Calculated properties

Formula	Space group	Case	Theory	Result	experimental value
Al2CuIr	Cmme, #67	-	GGA-PBE	length of lattice vector a 5.111 Å; lattice constant b 8.124 Å; lattice parameter c 5.251 Å; mass density 9.434 g/cm3; ⟨dNN⟩ 2.563 Å; min. internuclear distance 2.556 Å	a = 5.065 Å (X-ray powder diffraction, on the paper's own axes)
PdSeS	Pca2_1, #29	(010) facet, 17.1 Å film	SCAN	theoretical bandgap energy 0.00 eV	bulk PdSeS (PdS2 type): band gap = 0.65 eV
Cd3Zn2S3TeSe	P1	-	GGA-PBE	electron effective mass m* 0.12 m0	-
CuPt-ordered GaAs0.5Sb0.5	R3m, #160	germanium incorporated on the arsenic sublattice, 1 in 7	r2SCAN meta-GGA	length of lattice vector a 4.161 Å; lattice parameter c 20.61 Å; mean dopant-site bond length (CN = 4) 2.456 Å; relative change in mean atomic volume -0.217 %	-
VTaO4	I-4m2	-	GGA-PBE	mean atomic volume 12.5 A^3/atom	-
ordered Ge0.375Si0.625	Pm, #6	-	MACE-MPA-0 (machine-learned potential)	Voigt–Reuss–Hill shear modulus 44.84 GPa; E_VRH 113.2 GPa	-
CoCu	P-6m2	(11-20) surface, 5.0 Å film	GGA-PBEsol	E_vac − EF 3.91 eV	-
AlGaNP	P3m1, #156	(11-20) facet, 6.9 Å film	HSE06 hybrid DFT	theoretical bandgap energy 2.39 eV	-